| compound | space group | system | functional | calculated band-gap energy [eV] | measured |
|---|---|---|---|---|---|
| Ti2SiGe3 | C222 | +1% biaxial strain in the (001) plane | PBEsol | 0.00 | - |
| CsAgF2 | P4/mmm | - | HSE06@PBE | 3.46 | - |
| Si2CGe | P3m1 | -1% biaxial strain in the (10-10) plane | PBE | 0.00 | - |
| ZrGeO4 | P4/mmm | - | HSEsol | 0.21 | - |
| MgSnO2 | P4mm | - | rev-vdW-DF2 | 1.78 | - |
| B1 ScN | - | - | B3LYP | 1.38 | band gap = 0.9 eV |
| In3AsSb2 | P3m1 | +1.5% biaxial strain in the (0001) plane, other dimensions held | PBEsol | 0.00 | - |
| GaB2N2P | P3m1 | at 4 GPa | HSE06@PBE | 1.54 | - |
| Ag3PS3 | R3c | - | r²SCAN | 1.49 | - |
| As2Se3 | - | 2D form, -1.2% uniaxial strain along a shortest lattice vector | HSE06+D3(BJ) | 1.37 | - |
| Fe5Pt3 | Im-3m | - | SCAN | 0.00 | - |
| Ga3AlN4 | P3m1 | -0.5% biaxial strain in the (10-10) plane | HSE06@PBE | 3.69 | Al0.25Ga0.75N (alloy, amorphous): optical gap = 4.1 eV (film, from transmission cutoff near 300 nm, UV-visible transmission) |
| cubic Ag2O | Pn-3m | +1.5% uniaxial strain along [110] | PBE | 0.00 | unstrained Ag2O (Pn-3m): band gap = 1.2 eV |
| Zn2Cd4SeTe5 | Pmm2 | +0.8% biaxial strain in the (010) plane | PBE0@PBE | 2.03 | - |
| Cu3AsSe4 | I-42m | -1.5% uniaxial strain along [001] | r²SCAN | 0.00 | unstrained Cu3AsSe4 (I-42m): band gap = 0.88 eV (298 K) |
| ε-InSe | P-6m2 | - | HSE06 | 1.03 | band gap = 1.31 eV (4 K, near-band-edge photoluminescence peak) |
| GaAl2 | I4/mmm | at 7.5 GPa | MS2 | 0.00 | - |
| NaHTeO4 | P21/c | - | SCAN | 2.88 | - |
| ZrTaCoSi2 | I-4m2 | -3% biaxial strain in the (001) plane, other dimensions held | PBEsol | 0.00 | - |
| WMoS3Te | P3m1 | +2.25% shear strain between [1-100] and [0001] | PBE0@PBE | 1.56 | - |
| A-type Y2O3 | P-3m1 | - | r²SCAN | 4.66 | Y2O3 (bixbyite, Ia-3): band gap = 5.5 eV |
| InGaAlN3 | P3m1 | -0.75% biaxial strain in the (11-20) plane | PBEsol | 1.20 | - |
| Sc2InGaO6 | R3 | R3 order with 100% unlike pairs | mBJ | 4.91 | - |
| SnSi2O6 | C222 | +1.5% biaxial strain in the (100) plane | r²SCAN | 3.60 | - |
| HfNbCN | P4/mmm | on the lattice of TiNbCN | PBEsol | 0.00 | - |
| infinite-layer SrFeO2 | - | spins alternating (001) planes | optB88-vdW | 0.00 | - |
| high quartz (SiO2) | - | +2% biaxial strain in the (0001) plane, other dimensions held | PBE | 5.31 | unstrained SiO2 (phase not stated): band gap = 9.0 eV (indirect) |
| CaGaGeH | P3m1 | - | GW (G0W0@LDA) | 0.86 | - |
| BeAl | P-6m2 | at 2 GPa | revPBE | 0.00 | - |
| Cu2MgSi2O6 | R-3 | - | rSCAN | 1.28 | - |
| Al4NPAs2 | R3m | at 9 GPa | B3LYP | 1.03 | - |
| LuYCo4 | F-43m | -1% uniaxial strain along [110] | PBE | 0.00 | - |